NdCoSi<sub>2</sub> in Cmcm, (001) facet, spin-paired calculation by r2SCAN -> work function φ 3.90 eV
BiSb<sub>3</sub>Se<sub>6</sub> in P2<sub>1</sub>/m by r2SCAN+rVV10 -> net magnetization 0.00 μB per atom
CaMg<sub>8</sub>Cd<sub>7</sub>O<sub>16</sub> in P-1 by r2SCANh -> theoretical E<sub>gap</sub> 3.10 eV
β1-NiZn by r2SCAN -> cell volume per atom 11.6 Å³/atom [observed: volume 12.19 Å³/atom (diffraction)]
VW in Cmmm, (111) facet by the study of adsorption in HSE06 (starting from r2SCAN's structures) -> CO adsorption energy (HSE06) -2.56 eV
HfRh3C in Pm-3m by r2SCAN+rVV10 -> D<sub>calc</sub> 12.21 g/cm³, decomposition energy (negative if stable) 321 meV/atom, cohesive energy (E<sub>coh</sub>) 6.74 eV per atom, density of states at the Fermi energy 1.06 per eV per atom
La3PdCu3 in Imm2 by r2SCAN -> shear modulus 14 GPa, elastic modulus (E) 37 GPa
ordered Cd<sub>0.5</sub>Zn<sub>0.5</sub>Se<sub>0.5</sub>S<sub>0.5</sub> in R3m by r2SCAN -> theoretical min. direct gap 1.10 eV [observed: Cd0.5Zn0.5Se0.5S0.5 (wurtzite, P63mc): band gap 2.43 eV (film, 300 K, optical transmission)]